Computed values

| Compound | Space group | System | Functional | Result | measured |
|---|---|---|---|---|---|
| AcIr | Cmcm | - | PBEsol+DMFT at 600 K with a fixed double counting | magnetic ions' share of the states at the poorer edge of the gap by DMFT, taken as 0 if there is no gap or a wide band sets it 0.00 % | - |
| MnCo2Al4 | R-3m, No. 166 | - | r²SCAN | volume 13 Å³ per atom | - |
| Zr2Rh6B | Fm-3m, No. 225 | - | r²SCAN | density 10.46 g/cm³; energy above competing phases -110 meV/atom; cohesive energy 6.46 eV/atom; states at Fermi level 0.66 per eV per atom | - |
| iron(II) oxide (FeO) | P-1, No. 2 | - | r²SCAN | shear modulus 69 GPa; Young's modulus 184 GPa | FeO (cubic, Fm-3m): shear modulus 46.8 GPa (single crystal, isotropic average from single-crystal constants, nonstoichiometric wüstite, zero-pressure value of linear fit, GHz ultrasonic interferometry) |
| strontium dialuminate (SrAl4O7) | C2/c, No. 15 | - | G0W0 with the Bethe-Salpeter equation (from r2SCAN) | calculated optical gap by G0W0 and the Bethe-Salpeter equation 6.26 eV; energy of the lowest direct exciton by G0W0 and the Bethe-Salpeter equation 6.26 eV; calculated binding energy of the exciton that the optical gap counts 0.70 eV | SrAl4O7 (C2/c): optical gap 5.11 eV (powder, doped with 15% Dy3+, combustion synthesis, UV absorption) |
| MgTi | Cmme, No. 67 | - | r²SCAN | formation energy 0.0 eV per atom | - |
| Sr4CuMn2O9 | P1, No. 1 | - | r2SCAN+U+rVV10 | bulk modulus 118 GPa | - |
| MnFe3Al | P2_1/c, No. 14 | (102) surface plane | r²SCAN | surface energy 2.1 J/m² | - |
| K3OBr | Pm-3m | (310) surface | r²SCAN | surface energy 0.3 J/m² | - |
| FeCoSi | Pnma, No. 62 | (101) surface plane | r²SCAN | surface energy 1.8 J/m² | - |
| Na3Sc2IrO6 | C2/m | - | HSE06 | calculated band gap 4.2 eV | - |
| WC-type vanadium nitride | - | - | r²SCAN | shear modulus 279 GPa; Young's modulus 664 GPa | VN (NaCl type, Fm-3m): shear modulus 142 GPa, Young's modulus 357 GPa |
| AlSiO3 | P-31m | - | diffusion Monte Carlo on cohesion (with LDA's fixed nodes) | cohesive energy by diffusion Monte Carlo 6.32 eV per atom | - |
| Ba3V4O13 | C2/c, No. 15 | - | r2SCAN+U | volume 17 Å³ per atom | volume 16.68 Å³/atom (diffraction) |
| NiGeP | P21/c | - | r²SCAN | formation energy -0.3 eV per atom | - |
| PbZrO4 | P2/c, No. 13 | - | PBEsol | density 7.66 g/cm³; energy above competing phases 44 meV/atom | - |
| HoVO3 | Pnma, No. 62 | - | r2SCAN+U | bulk modulus 206 GPa | - |
| SrMn4O8 | P2_1/c, No. 14 | - | HSE06 | calculated band gap 3.2 eV | - |
| SrVO3 | P4/mbm, No. 127 | - | r2SCAN+U | density 5.39 g/cm³; energy above competing phases -4 meV/atom | - |
| Fe3Co4Ga | P4/mmm, No. 123 | (112) surface plane | r²SCAN | surface energy 2.5 J/m² | - |
| RhSbAs | P21/c | (010) surface | r²SCAN | surface energy 1.1 J/m² | - |
| NaCu3Ni4O12 | Im-3 | (100) surface | r²SCAN | work function 6.1 eV | - |
| cubic strontium cobaltite | - | (210) surface plane | r²SCAN | surface energy 1.0 J/m² | - |
| B2 CoBe | - | - | revTPSS | volume 8 Å³ per atom | volume 8.85 Å³/atom (diffraction) |
| stannite-type Cu2CdSnTe4 | - | - | HSE06+D3 | volume 29 Å³ per atom | - |
| V5O9 | P1, No. 1 | - | r2SCAN+U | density 4.67 g/cm³; energy above competing phases -1 meV/atom | - |
| NaDyTi2O6 | Imm2, No. 44 | - | r2SCAN+U | volume 11 Å³ per atom | - |
| L12 Mn3Ge | Pm-3m | - | r²SCAN | density 7.13 g/cm³; energy above competing phases 21 meV/atom; states at Fermi level 0.54 per eV per atom | - |
| CuCdF4 | P21/c | - | r2SCAN+U | volume 13 Å³ per atom | CuCdF4 (I4/mcm): volume 12.21 Å³/atom (293 K, diffraction) |
| RbCu2S3 | Cmcm, No. 63 | (111) surface plane | r²SCAN | work function 3.8 eV | - |
| BiTiRuO6 | P312, No. 149 | - | HSE06 | narrowing of the HSE06 gap on aligning the spins 0.46 eV; HSE06 gap with parallel spins 1.00 eV | - |
| LiMgSb | P6_3mc, No. 186 | - | r²SCAN | volume 24 Å³ per atom | - |